DFT results

Within HSE06, Sn4Ge3Pb2Si (R3m) is found to have a calculated E<sub>g</sub> of 0.0 eV.

ordered Zr<sub>0.5</sub>Ti<sub>0.5</sub>S<sub>3</sub> (Pm, No. 6) (+1.8% shear strain between [010] and [001]) was studied in HSE06+D3(BJ), where its calculated E<sub>g</sub> equals 1.4 eV.

Within AM05, BaBeSbH (P3m1) is found to have a calculated E<sub>g</sub> of 1.4 eV.

cubic GaP was studied in r²SCAN+D3(BJ)-ATM, where its calculated E<sub>g</sub> equals 1.8 eV. As measured, it has a band gap of 2.26 eV (300 K).

Within HSE06, GeAlGaO4 (Cc) is found to have a calculated E<sub>g</sub> of 5.1 eV.

Within HSE06, Cl6 Ni1 Sr1 (R-3m, No. 166) (remark: doubtful: it relaxed to a cell whose proportions differ from the given one's by over 8%) is found to have a calculated E<sub>g</sub> of 1.7 eV.

ordered Cd<sub>0.5</sub>Hg<sub>0.5</sub>S (R3m, No. 160) (at 3 GPa) was studied in r2SCAN, where its calculated E<sub>g</sub> equals 0.5 eV.

Ga1 Se2 (P1, No. 1) was studied in DD-r²SCANH, where its calculated E<sub>g</sub> equals 1.7 eV.

V1 W2 (I4/mmm, No. 139) was studied in vdW-DF3-opt1, where its calculated E<sub>g</sub> equals 0.0 eV.

Within r²SCANh, La1 O3 Tl1 (P6<sub>3</sub>/mmc, No. 194) (on the lattice of LaInO3) is found to have a calculated E<sub>g</sub> of 2.3 eV.

Within r2SCAN, S2 Te1 Zn3 (I-4m2, No. 119) (-1.5% uniaxial strain along [001]) is found to have a calculated E<sub>g</sub> of 1.7 eV.

Within DSH, Ge1 O4 Zr1 (I4<sub>1</sub>/amd, No. 141) is found to have a calculated E<sub>g</sub> of 7.7 eV.

RuNi2Cu (P-6m2) was studied in MN12-L, where its calculated E<sub>g</sub> equals 0.0 eV.

Within GW (G0W0@HSE06), Cu3AgCl4 (I-42m) (-1.6% biaxial strain in the (001) plane) is found to have a calculated E<sub>g</sub> of 2.4 eV.

Within AM05, In1 Sn1 Zn6 (P-6m2, No. 187) is found to have a calculated E<sub>g</sub> of 0.0 eV.

Within HSE06, Al1 Ir1 Ta1 (P-62m, No. 189) is found to have a calculated E<sub>g</sub> of 0.0 eV.

Within OFR2, Ba2 La1 O6 Sb1 (Fm-3m, No. 225) (on the lattice of Ba2HoSbO6) is found to have a calculated E<sub>g</sub> of 4.6 eV.

In3AlGa2P5Bi (Cm) was studied in optB86b-vdW, where its calculated E<sub>g</sub> equals 0.0 eV.

Within HSE06, Ba2 Cd1 H6 (P-3m1, No. 164) (on the lattice of Ba2MgH6) is found to have a calculated E<sub>g</sub> of 2.4 eV.

Within HSE12, LaNi (C2/m) is found to have a calculated E<sub>g</sub> of 0.0 eV. Measurements on LaNi (Cmcm) find a band gap of 0 eV (a metal, no gap).

Within WC, In1 Lu1 Nb2 O8 (Cm, No. 8) is found to have a calculated E<sub>g</sub> of 3.3 eV.

Sb3 Sc4 Se1 (Pm-3m, No. 221) was studied in HSE12s, where its calculated E<sub>g</sub> equals 0.0 eV.

cubic Cu<sub>3</sub>N (+0.8% biaxial strain in the (110) plane) was studied in HISS, where its calculated E<sub>g</sub> equals 1.2 eV. Experimentally, unstrained Cu3N (anti-ReO3, Pm-3m) has an optical gap of 1.92 eV (UV-vis absorption).

Fe1 Te1 Ti1 (F-43m, No. 216) was studied in DD-r²SCANH, where its calculated E<sub>g</sub> equals 1.6 eV.

Within r2SCAN, Au1 Ba1 Si3 (I4mm, No. 107) is found to have a calculated E<sub>g</sub> of 0.0 eV.

YRhPt (Imma) was studied in LDA, where its calculated E<sub>g</sub> equals 0.0 eV.

Within HSE06, Br1 Cl5 Cs1 Ti1 Tl1 (Imm2, No. 44) is found to have a calculated E<sub>g</sub> of 3.2 eV.

Within HSE06, Ag2 Ca1 In1 (Fm-3m, No. 225) (on the lattice of YAg2In) is found to have a calculated E<sub>g</sub> of 0.0 eV.

Within HSE06, Hg2 Se2 Te1 Zn1 (I-4m2, No. 119) is found to have a calculated E<sub>g</sub> of 0.3 eV.

Co4 Fe1 (I4/m, No. 87) was studied in HSE06, where its calculated E<sub>g</sub> equals 0.0 eV.

HfTeHBr (R3m) was studied in DD-RSH-CAM+SOC, where its calculated E<sub>g</sub> equals 2.0 eV.

ordered Cs<sub>0.5</sub>Rb<sub>0.5</sub>AgSe (P4mm, No. 99) was studied in r2SCAN, where its calculated E<sub>g</sub> equals 1.0 eV.